How well do first-principles methods describe Cs2AgIBr2 (Pnma)?

Band gap
- calculated, an optimally tuned hybrid with spin-orbit coupling: 5.53 eV
- calculated, HSEsol: 3.79 eV
- expt.: 3.53 eV (optical gap, powder, UV-vis spectrum)